| compound | space group | system | functional | remark | result | lab value |
|---|---|---|---|---|---|---|
| Li5AgO2S | P4/mmm | - | PW91 | - | electron effective mass 0.78 electron masses | - |
| cubic perovskite RbZnF3 | Pm-3m | - | HSE06@PBE | - | calculated smallest direct gap 7.468 eV | - |
| ordered GaTe0.5Se0.5 | P4/mmm | - | PET-MAD-S 1.6 (machine-learned potential) | without LO-TO splitting | highest zone-center phonon 122 cm⁻¹ | - |
| Mg3SeTe2 | P3m1 | - | DFT (PBE) | - | elastic Debye temperature 205.9 K | - |
| AlTaO4 | I41md | biaxially strained by +3% in the (001) plane | DFT (PBE) | - | hole mass (harmonic mean over directions) 2.701 m_e; energy relative to the unstrained cell 20.23 meV/atom; mean in-plane stress, positive in tension 9.936 GPa | - |
| NaNbO3 | R3c | -0.75% uniaxial strain along [0001] | HSE06@PBE | - | calculated smallest direct gap 4.678 eV | unstrained NaNbO3 (Pbcm): smallest direct gap = 4.45 eV (295 K, spectroscopic ellipsometry) |
| SnGeSe2 | - | sheet, +4% biaxial strain in its plane | PBEsol+SOC | doubtful | ionization energy 5.05 eV | - |
| Ge2Si3C3Sn2 | P3m1 | - | rSCAN | - | calculated band gap 0.00 eV | - |
| Cu3Br2I | I4/mmm | - | GFN1-xTB (tight binding) | without LO-TO splitting | highest zone-center phonon 157 cm⁻¹ | - |
| Ca2SrP2O8 | R-3m | +3.6% uniaxial strain along [0001] | DFT (PBEsol) | - | energy relative to the unstrained cell 7.774 meV/atom; uniaxial stress, positive in tension 5.756 GPa | - |
| LaZnSbO | P4/nmm | - | DFT-LDA | doubtful | density of states within about 0.2 eV of the Fermi level 0.035 states/eV per atom | - |
| rock-salt LaTe | Fm-3m | - | DFT (PBE) | - | density of states within about 0.2 eV of the Fermi level 0.720 states/eV per atom; mean Fermi velocity 6.225 10⁵ m/s | - |